| Formula | Space group | Method | Result | expt. |
|---|---|---|---|---|
| LuMg | R-3m | PBEsol | V/N 24.9 Å³/atom | LuMg (Pm-3m): volume = 25.89 Å³/atom (diffraction) |
| GaInN2 | I-42d | PBEsol | reciprocal of the direction-averaged inverse hole effective mass 0.165 m0; arithmetic mean of the Voigt and Reuss shear moduli 75.46 GPa; isotropic Young's modulus in the Voigt–Reuss–Hill (VRH) scheme 195.4 GPa; c11 220.3 GPa; c12 129.9 GPa | - |
| rock salt KCl | Fm-3m | PBE | V/N 32.5 Å³/atom | volume = 30.94 Å³/atom (diffraction) |
| LaLuV2O8 | I-4m2 | PET-OMAD-S (machine-learned potential) | polycrystalline shear wave velocity 2.813 km/s; Debye temperature from elastic constants 386.9 K | - |